Cs4MgTl4Sn8 [C2/m], no spin
functional: DFT (r2SCAN)
ΔH$_f$: -0.23 eV per atom

La$_2$MoN$_3$ [C2/m, no. 12]
functional: DFT (r2SCAN)
mass density: 7.38 g cm⁻³
cohesive energy per atom: 5.91 eV per atom
total DOS at the Fermi energy: 0.189 per eV per atom

NaScTe$_2$ [P-3m1, no. 164], (01-11) facet
functional: r2SCAN+rVV10
surface energy γ: 0.53 J/m^2

InVTe3 [P21/m]
functional: r2SCAN+rVV10
calculated smallest direct gap: 0.66 eV

Y$_6$CrGe [P-4, no. 81]
functional: DFT (r2SCAN)
mass density: 4.73 g cm⁻³
signed distance to the hull of all other phases (positive above): 100 meV per atom
cohesive energy per atom: 4.22 eV per atom
total DOS at the Fermi energy: 0.73 per eV per atom

HfFeZn$_2$ [R-3m, no. 166]
functional: DFT (r2SCAN)
volume: 15.3 A^3/atom

hafnium carbonate [Pa-3, no. 205]
functional: DFT (r2SCAN)
ΔH$_f$: -2.17 eV per atom

Co$_3$Ge [P6$_3$/mmc, no. 194]
functional: DFT (r2SCAN)
ΔH$_f$: 0.06 eV per atom

calcium metagermanate [R-3c, no. 167]
functional: DFT (r2SCAN)
volume: 10.4 A^3/atom
observed: CaGeO3 (Pnma): volume = 10.32 Å³/atom (diffraction)

AlPO4 [P42/mmc]
functional: a fit to the RPA's screening (on r2SCAN's bands)
inverse screening length: 1.26 Å⁻¹

Zr$_3$NS$_4$O$_{17}$F$_5$ [P1, no. 1], start: HSE06
functional: derived from G0W0@HSE06
one-shot GW bandgap correction ΔE$_g$ on top of HSE06: 2.50 eV

Sr$_3$LaWN$_5$ [P-1, no. 2]
functional: PET-MAD, harmonic, on a structure that the potential relaxed and DFT didn't
frequency of the softest zone-centre optic mode with a machine-learning interatomic potential (negative when imaginary): 64 1/cm
maximum phonon frequency at Γ from a machine-learned interatomic potential (no NAC): 864 1/cm
phonon ω$_{min}$ over cell-doubling q (ML potential, < 0 if imaginary): 37 1/cm
frequency of the most unstable phonon mode with a machine-learned interatomic potential (negative, or 0 if all modes are stable): 0 1/cm
maximum phonon frequency (machine-learning potential): 886 1/cm
mean phonon frequency ⟨ω⟩ (MLIP): 292 1/cm